| Compound | Symmetry | System | Method | Remark | Result | experiment |
|---|---|---|---|---|---|---|
| HfZrTi2O8 | C222 | - | GGA-PBE | doubtful | electron band mass 0.81 m_0 | - |
| orthorhombic Ga₂AlAs₃ | Imm2 | - | GW (G0W0@PBE) | - | calculated Eg^dir 1.484 eV | - |
| monoclinic HfZrO₄ (HZO) | C2/m | - | GGA-PBEsol | - | density ρ 6.570 g/cc; average nearest-neighbor distance ⟨dNN⟩ 2.058 angstrom; length of lattice vector a 11.31 angstrom; b-axis lattice constant 3.991 angstrom; lattice parameter c 7.983 angstrom; cell angle beta (conventional cell) 110.6 ° | - |
| D03 triiron aluminide | - | - | RPBE | - | cell volume per atom 12.3 Å³ per atom | - |
| rhombohedral Ta₄Nb₃C₇ | R-3m | under biaxial strain of -2% in the (0001) plane | GGA-PBE | - | length of lattice vector a 3.105 angstrom; lattice parameter c 55.08 angstrom; density ρ 11.77 g/cc; average nearest-neighbor distance ⟨dNN⟩ 2.215 angstrom; min. Nb–1NN distance 2.220 angstrom; longest Nb bond length in the first coordination shell 2.232 angstrom | - |
| rhombohedral ScCu₃Se₃ | R-3 | under biaxial strain of +3% in the (0001) plane, other dimensions fixed | PBE0 | - | calculated band-gap energy 2.55 eV | - |
| trigonal InGaN₂ | P3m1 | under biaxial strain of +0.75% in the (0001) plane | PET-OMAD-S (machine-learned potential) | without LO-TO splitting | highest-frequency Γ mode without LO–TO splitting 631 cm^-1 | - |
| rhombohedral CsPd₂O₃ | R-3m | - | RPBE | - | electron band mass 3.99 m_0 | - |
| trigonal MoReS₃Se | P3m1 | under biaxial strain of -1.5% in the (0001) plane | PBE+D3(BJ) | - | length of lattice vector a 3.086 angstrom; lattice parameter c 12.48 angstrom; density ρ 7.378 g/cc; average nearest-neighbor distance ⟨dNN⟩ 2.413 angstrom; min. Re–1NN distance 2.361 angstrom; longest Re bond length in the first coordination shell 2.591 angstrom | - |
| rock-salt PbTe | Fm-3m | - | RPBE | - | cell volume per atom 36.7 Å³ per atom | volume = 29.18 Å³/atom (diffraction) |
| rhombohedral Mn₃SnO | R-3m | fixed Mn₃SnC cell | GGA-PBE | - | total magnetic moment per atom 0.00 μ_B/atom | - |
| scheelite zirconium germanate | - | +0.75% uniaxial deformation along [001] | SevenNet-l3i5 (machine-learned potential) | - | cell volume per atom 10.9 Å³ per atom | unstrained ZrGeO4 (I41/a): volume = 10.41 Å³/atom (diffraction) |
| SnSi6C3 | Cm | - | GFN1-xTB (tight binding) | - | cell volume per atom 14.3 Å³ per atom | - |
| tetragonal WO₃ (tungsten trioxide) | P4/nmm | under biaxial strain of -4.5% in the (110) plane | MACE-MPA-0 (machine-learned potential) | doubtful: the result may have an error that comes from the set-up or the analysis; without LO-TO splitting | highest-frequency Γ mode without LO–TO splitting 838 cm^-1 | - |
| cubic Ag₃Sb | Pm-3m | - | LDA | - | cell volume per atom 18.0 Å³ per atom | Ag3Sb (Pmm2): volume = 18.93 Å³/atom (diffraction) |
| Eu3CeO4 | Amm2 | at 15 GPa | HSE | - | calculated band-gap energy 0.00 eV | - |